half-Heusler MnPtSn: calculated and measured properties

Net moment: calculated: r2SCAN 1.318 μB/atom; optB88-vdW 1.21 μB/atom; revPBE 1.257 μB/atom; HSE06 1.442 μB/atom; PBE 1.22 μB/atom; PBE0 1.47 μB/atom; PBEsol 1.18 μB/atom; r2SCAN+D4 1.31 μB/atom; LDA 1.153 μB/atom; TM 1.238 μB/atom; PW91 1.181 μB/atom; vdW-DF2 1.27 μB/atom; HSE03 1.408 μB/atom; AM05 1.18 μB/atom | experiment: 1.14 μB/atom; 1.17 μB (saturation moment per atom, C1b)
Volume: calculated: HSEsol 19.83 Å³/atom; revPBE+D3 19.19 Å³/atom; PBE 20.02 Å³/atom; SevenNet-0 (machine-learned potential) 20.08 Å³/atom; HSE06 20.35 Å³/atom; vdW-DF-cx 19.28 Å³/atom; r2SCAN 19.92 Å³/atom; rVV10 20.46 Å³/atom; PBEsol 19.09 Å³/atom; BEEF-vdW 20.71 Å³/atom; vdW-DF2 22.01 Å³/atom; HSE12s 20.54 Å³/atom; r2SCAN+rVV10 19.67 Å³/atom; PBE0 20.39 Å³/atom | experiment: 20.47 Å³/atom (diffraction); 20.48 Å³/atom (diffraction)
Lattice constant a: calculated: B3LYP 6.343 Å; LDA 6.045 Å; optB88-vdW 6.208 Å; optB86b-vdW 6.168 Å; r2SCAN+D4 6.188 Å; HSE06 6.254 Å; r2SCAN0 6.237 Å; AM05 6.114 Å; MS2 6.181 Å; PBE0 6.255 Å; PBEsol 6.119 Å; r2SCAN 6.209 Å; vdW-DF2 6.416 Å; PBE 6.217 Å | experiment: 6.25 Å (cubic half-Heusler, 300 K, powder XRD)